NaOsF6 (R-3); MS0; max. atomic spin moment m_s 2.260 μ_B
NbAg2Cu (P4/mmm); SOGGA; max. atomic spin moment m_s 0.000 μ_B
SrCuO6I (P312), uniaxial strain ε = +0.75% along [1-100]; PBEsol+SOC; max. atomic spin moment m_s 0.872 μ_B; maximum absolute local orbital moment 0.074 μ_B
VSeBr (P2_1/m), P = 4 GPa; r2SCAN+D3(BJ); max. atomic spin moment m_s 1.932 μ_B
PbMnBr2I2 (C2/m), lattice parameters set to PbCdBr2I2 values; r2SCAN+D3(BJ); max. atomic spin moment m_s 4.611 μ_B
CuNiGe3O8 (Cm), -0.75% isotropic strain within the (100) plane; DFT (r2SCAN); max. atomic spin moment m_s 1.676 μ_B; strain energy 1.617 meV atom⁻¹; half-trace of the in-plane stress tensor (compression negative) -3.380 GPa
Hf2TaVS4Se4 (C2/m); HISS; max. atomic spin moment m_s 1.893 μ_B
V2SnPtS8 (P3m1); r2SCAN0; max. atomic spin moment m_s 1.161 μ_B
NaTbO2 (I4_1/amd), +1% isotropic strain within the (001) plane; DFT (PBEsol); max. atomic spin moment m_s 5.813 μ_B; strain energy 1.905 meV atom⁻¹; half-trace of the in-plane stress tensor (compression negative) 2.253 GPa
Ag2FeInO4 (C2/m); HISS; max. atomic spin moment m_s 4.267 μ_B
Cs2MoOBr5 (I4mm), +3% isotropic strain within the (001) plane; AM05; max. atomic spin moment m_s 0.839 μ_B; strain energy 2.244 meV atom⁻¹; half-trace of the in-plane stress tensor (compression negative) 0.330 GPa
Sr2Au2NiO2Se2 (I4/mmm); AM05 (remark: doubtful); max. atomic spin moment m_s 0.294 μ_B
K2V2Br5Cl (Amm2); vdW-DF2 (remark: not the ground state); max. atomic spin moment m_s 2.625 μ_B
K2MnCl4Br2 (I4/mmm), -1.2% isotropic strain within the (001) plane; DD-r2SCANH; max. atomic spin moment m_s 3.510 μ_B
CaMn2P2 (P-3m1), uniaxial strain ε = +1.5% along [0001]; HISS; max. atomic spin moment m_s 4.572 μ_B [expt.: CaMn2P2 (P-3m1): ordered moment 4.2 μB (for Mn, give or take 0.5, at a low temperature, by neutron diffraction, on a single crystal)]
Cu2Ge3O8 (C2/m); DFT (r2SCAN) (remark: not the ground state; doubtful: two programs disagree under PBEsol); max. atomic spin moment m_s 0.706 μ_B
wolframite nickel tungstate, +3% isotropic strain within the (100) plane; DFT (PBEsol) (remark: not the ground state); max. atomic spin moment m_s 1.540 μ_B; strain energy 16.38 meV atom⁻¹; half-trace of the in-plane stress tensor (compression negative) 8.368 GPa [expt.: unstrained NiWO4 (P2/c): ordered moment 2.25 μB (single crystal, for Ni, single-crystal neutron diffraction)]
Mn2CoAl (F-43m), +1.5% shear strain between [110] and [001]; r2SCAN+rVV10 (remark: doubtful: the run may have ended in a false, metastable or unconverged electronic or spin state); max. atomic spin moment m_s 3.655 μ_B
Ba2IrZnO6 (Fm-3m), P = 3 GPa; DFT (r2SCAN) (remark: not the ground state; doubtful: two programs disagree under PBEsol); max. atomic spin moment m_s 1.306 μ_B
Cd2MnS3 (P6_3mc); r2SCAN+rVV10 (remark: not the ground state); max. atomic spin moment m_s 4.459 μ_B
Ba2CuNiO4 (C2/m), -1% isotropic strain within the (001) plane; LDA+U; max. atomic spin moment m_s 0.579 μ_B
ZrMn2O6 (P-31m), P = 10 GPa; r2SCAN0 (remark: not the ground state); max. atomic spin moment m_s 2.900 μ_B
Ba2LaRuO6 (R-3), +0.75% isotropic strain within the (0001) plane; HLE17 (remark: not the ground state); max. atomic spin moment m_s 2.127 μ_B [expt.: unstrained Ba2LaRuO6 (P-1): ordered moment 1.96 μB (powder, for Ru, neutron diffraction)]
Cu2FeCl4 (I-42m); PBEsol+SOC; max. atomic spin moment m_s 3.323 μ_B; maximum absolute local orbital moment 0.117 μ_B